Calculated properties

1. Au2InSn [Pmmn], started as P21/m: optB88-vdW electronic density of states near the Fermi level (within about 0.2 eV) 0.323 states/eV per atom
2. WIn2OF5 [I4mm]: DFT-PBEsol electronic density of states near the Fermi level (within about 0.2 eV) 0.600 states/eV per atom
3. AlNi6Se2 [I4mm], on the lattice of Ni6AlTe2: DFT-r2SCAN electronic density of states near the Fermi level (within about 0.2 eV) 0.677 states/eV per atom
4. Ta7W [Cmmm], +1% uniaxial strain along [100]: DFT-PBEsol electronic density of states near the Fermi level (within about 0.2 eV) 1.171 states/eV per atom, ΔE vs. the undeformed cell 0.930 meV per atom, tension-positive uniaxial stress 1.723 GPa
5. AlCo2Ta [Fm-3m]: DFT-r2SCAN electronic density of states near the Fermi level (within about 0.2 eV) 0.195 states/eV per atom, average band velocity magnitude at EF 4.909 10⁵ m/s, DOS spin polarization near EF 99.97 %, maximum site-projected spin moment 1.214 μB; vs experimental value: ordered moment 0.75 μB (for Co)
6. Pd2LaCaAs2 [P-3m1]: DFT-HSE06 electronic density of states near the Fermi level (within about 0.2 eV) 0.195 states/eV per atom
7. Sn4AgAuPd4 [Pm]: WC electronic density of states near the Fermi level (within about 0.2 eV) 0.348 states/eV per atom
8. Zn3N2 [Fmmm], -1.2% uniaxial strain along [001]: DFT-r2SCAN electronic density of states near the Fermi level (within about 0.2 eV) 0.056 states/eV per atom, ΔE vs. the undeformed cell 1.545 meV per atom, tension-positive uniaxial stress -3.648 GPa